compound & symmetry & system & functional & remark & result & measured \\
\hline
Ga & I-43d & +3% uniaxial strain along [110], other dimensions held & LDA & - & density of states within about 0.2 eV of the Fermi level 0.459 states/eV per atom & - \\
Sc$_4$InN$_5$ & R$\bar{3}$m, no. 166 & - & PET-MAD-S 1.6 (machine-learned potential) & without LO-TO splitting & highest zone-center phonon 667 cm-1 & - \\
zinc-blende aluminum phosphide & - & in the GaP lattice & HSE06 & - & computed band gap 2.28 eV & unstrained AlP (F-43m): band gap = 2.45 eV (300 K, indirect absorption edge) \\
CoNiGeSi & Pmm2, no. 25 & +2.4% axial strain along [001] at fixed cross-section & PBE+SOC & - & density of states within about 0.2 eV of the Fermi level 0.532 states/eV per atom; mean Fermi velocity 3.055 10⁵ m/s & - \\
Mg2HfSiO6 & R3 & on the lattice of Mg2TiSiO6 & MACE-MPA-0 (machine-learned potential) & - & elastic constant C44 90.79 GPa; Poisson's ratio (Hill average) 0.273; longitudinal speed of sound in a polycrystal 7.350 km/s; transverse speed of sound in a polycrystal 4.109 km/s; elastic Debye temperature 636.5 K & - \\
B1 lanthanum phosphide & - & - & PBE & doubtful & density of states within about 0.2 eV of the Fermi level 0.084 states/eV per atom & - \\
R8 Ge & R-3 & +3% biaxial strain in the (0001) plane & GFN1-xTB (tight binding) & - & density of states within about 0.2 eV of the Fermi level 0.102 states/eV per atom; energy relative to the unstrained cell 14.58 meV/atom; mean in-plane stress, positive in tension 3.180 GPa & - \\
AgTlSe2 & P3m1 & - & PBE & - & density of states within about 0.2 eV of the Fermi level 0.306 states/eV per atom; mean Fermi velocity 2.490 10⁵ m/s; shear modulus (Hill average) 9.39 GPa; Young's modulus (Hill average) 26.05 GPa; elastic constant C11 55.32 GPa; elastic constant C12 38.93 GPa & - \\
Bi2Mn2O3Se2 & I4/mmm & +3% uniaxial strain along [100] & LDA & not the ground state & magnetic moment 0.94 μB/atom & - \\
K$_4$MnSi$_2$O$_7$ & P$\bar{1}$, no. 2 & - & PBE+U & - & volume 17.8 Å³/atom & - \\
FeYAsS & P4/nmm, no. 129 & moments aligned ferromagnetically & SCAN & - & computed band gap 0.00 eV & - \\
WMoN$_2$ & P$\bar{3}$m1, no. 164 & biaxially strained by -1.5% in the (0001) plane & PBE & - & strain normal to the (0001) plane 0.941 % & - \\
Ir2PtNiSi4 & Pm & -0.8% biaxial strain in the (100) plane & PBE & - & volume 14.1 Å³/atom & - \\
RuTi$_2$ & Fm$\bar{3}$m, no. 225 & in the CoTi$_2$ lattice & PBEsol & - & density of states within about 0.2 eV of the Fermi level 1.404 states/eV per atom & - \\
monoclinic GaScY$_2$Ba$_4$Se$_{10}$ & Cm, No. 8 & - & PBEsol & doubtful & electron effective mass 0.44 m_e & - \\
AlBiSc$_2$O$_6$ & R32, no. 155 & - & MACE-MPA-0 (machine-learned potential) & - & lowest optical phonon at the zone centre (negative if imaginary) -201.1 cm⁻¹ & - \\
Ga$_4$Ge & R$\bar{3}$m, no. 166 & - & vdW-DF2 & - & volume 28.8 Å³/atom & - \\
Li$_3$Ni$_3$AgO$_8$ & R$\bar{3}$m, no. 166 & (0001) plane strained biaxially by +3%, remaining dimensions unchanged & PBEsol & doubtful: the average over energy may be far from the value at the Fermi level itself, and can even change the other way & density of states within about 0.4 eV of the Fermi level 0.514 states/eV per atom & - \\
GeCuPF & P4/mmm, no. 123 & - & PBE & - & formation energy -0.54 eV/atom & - \\
CaPbZr$_2$O$_6$ & Amm2, no. 38 & 8 GPa & PBEsol & doubtful & electron effective mass 0.85 m_e & - \\
Sn3GeO8 & C2/m & -1.6% uniaxial strain along [010] & PBE & - & electron effective mass 0.18 m_e & - \\
Sb$_2$S$_3$ (antimony trisulfide) & - & isolated sheet, in the Sb$_2$Se$_3$ lattice & LDA & - & ionization potential 5.59 eV & - \\
H4FeMnO4 & P2/m & - & rVV10 & not the ground state & largest spin moment on one atom 4.181 μB & - \\
Cd$_4$S$_2$SeTe & C2/m, no. 12 & - & MACE-MPA-0 (machine-learned potential) & - & volume 23.5 Å³/atom & - \\